Computed values

Task: estimate the PBE0 result for eitelite Na₂Mg(CO₃)₂.
Answer: volume per atom 10.5 Å³/atom
Measurements on it find a volume of 10.54 Å³/atom (diffraction).

Task: estimate the r2SCAN meta-GGA result for Tl₃Fe₅O₉ [#5].
Answer: volume per atom 13.8 Å³/atom

Task: estimate the DFT (PBEsol) result for Li₂TiSiO₅ [#2].
Answer: mass per unit volume 3.15 g/cm³

Task: estimate the DFT (PBE) result for CrPSe [#198].
Answer: calculated energy gap 0.90 eV

Q: What does r2SCAN meta-GGA give for ScCu₄Sn [#216]?
A: The formation energy is -0.21 eV per atom.

Task: estimate the r2SCAN meta-GGA result for Mn2Ni4GaSn [P4/mmm].
Answer: formation energy -0.31 eV per atom

Q: What does r²SCAN+D4 give for NO2 [P-1]?
A: The volume per atom is 13.2 Å³/atom.
In experiments on NO2 (P21/c), the volume is 13.54 Å³/atom (228 K, diffraction).

Q: What does r2SCAN meta-GGA give for U₂Rh₆B [#225] (spin-paired calculation)?
A: The volume per atom is 15.0 Å³/atom.

Q: What does r2SCAN meta-GGA give for Co [#194]?
A: The formation energy is 0.01 eV per atom.
Experiment gives Co (β, fcc, Fm-3m) a formation enthalpy of 0.11 kcal/mol (298 K, relative to hexagonal α-Co).

Task: estimate the r2SCAN meta-GGA result for MoFeSi [#62].
Answer: mass per unit volume 7.63 g/cm³, atomisation energy per atom 5.29 eV per atom and density of states at the Fermi level 0.516 per eV per atom

Q: What does r2SCAN meta-GGA give for Ti₂MoSi₂ [#127]?
A: The total magnetic moment per atom is 0.00 μB per atom.

Task: estimate the DFT (PBE) result for YPtSb [P63mc] (no spin).
Answer: volume per atom 23.8 Å³/atom
When YPtSb (F-43m) is measured, the volume is 23.05 Å³/atom (diffraction).

Q: What does r²SCAN+U give for Tl2Fe2Cr2O11 [R3m]?
A: The volume per atom is 14.0 Å³/atom.

Q: What does r2SCAN meta-GGA give for Zr₆FeAl₂ [#189]?
A: The volume per atom is 20.3 Å³/atom.
In the lab, Zr6FeAl2 (P-62m) shows a volume of 20.29 Å³/atom (diffraction).

Q: What does r²SCAN+U give for Cs3Co4O8 [P2]?
A: The calculated energy gap is 1.35 eV.

Q: What does r²SCAN+rVV10 give for Tl₂MgO₂ [#166]?
A: The volume per atom is 16.6 Å³/atom.

Q: What does DFT (PBE) give for ScTa₄C₅ [#87]?
A: The mass per unit volume is 12.15 g/cm³, the atomisation energy per atom is 8.28 eV per atom and the density of states at the Fermi level is 0.25 per eV per atom.

Q: What does r²SCAN+U+rVV10 give for K₃Mo₂Cl₁₂ [#3]?
A: The maximum local magnetic moment is 1.40 μB, the spontaneous magnetization is 0.00 T and the E(lowest non-FM order) − E(FM) is -2 meV per magnetic atom.

Task: estimate the r²SCAN+U result for TiF2 [P42/mnm].
Answer: calculated minimum direct band gap 1.82 eV

Q: What does DFT (PBEsol) give for Ti₅MoSb₂ [#47]?
A: The volume per atom is 16.8 Å³/atom.

Task: estimate the r²SCAN+rVV10 result for LaBe3As3 [P63/mmc].
Answer: volume per atom 18.7 Å³/atom

Q: What does r2SCAN meta-GGA give for LuGaF₆ [#225]?
A: The calculated minimum direct band gap is 6.78 eV.

Task: estimate the r²SCAN+rVV10 result for NaCrTi₂O₆ [#12].
Answer: mass per unit volume 3.57 g/cm³, decomposition energy ΔE_d (compound minus competing phases) 71 meV per atom and atomisation energy per atom 6.08 eV per atom

Q: What does r2SCAN meta-GGA give for SrIr2Ge2 [I4/mmm]?
A: The shear modulus of elasticity is 73 GPa and the Young's modulus of elasticity is 177 GPa.

Q: What does r²SCAN+U give for Cs₂CeGaI₆ [#225]?
A: The calculated minimum direct band gap is 2.02 eV.

Task: estimate the DFT (PBE) result for POF3 [P-3m1].
Answer: calculated energy gap 5.82 eV

Q: What does DD-r²SCANH with spin-orbit coupling give for Ba₄OCl₆ [#186]?
A: The bandgap difference (lowest direct − fundamental, DD-r2SCANH) is 0.10 eV.

Q: What does r²SCAN+rVV10 give for Cs3SbTe4 [I-43m]?
A: The formation energy is -0.84 eV per atom.

Task: estimate the G0W0 with the Wannier-Mott model (from r²SCAN) result for BaHfS3 [Pnma] (remark: with the binding by the Wannier-Mott model).
Answer: calculated G0W0+BSE optical gap 2.39 eV

Task: estimate the r2SCAN meta-GGA result for V₂IrB₂ [#65].
Answer: total magnetic moment per atom 0.00 μB per atom

Task: estimate the DFT (PBE) result for GaCrS3 [Fddd].
Answer: formation energy -0.66 eV per atom

Q: What does r²SCAN+rVV10 give for NaI [#225]?
A: The formation energy is -1.47 eV per atom.
Experiment gives it a formation enthalpy of -287.8 kJ/mol (298 K).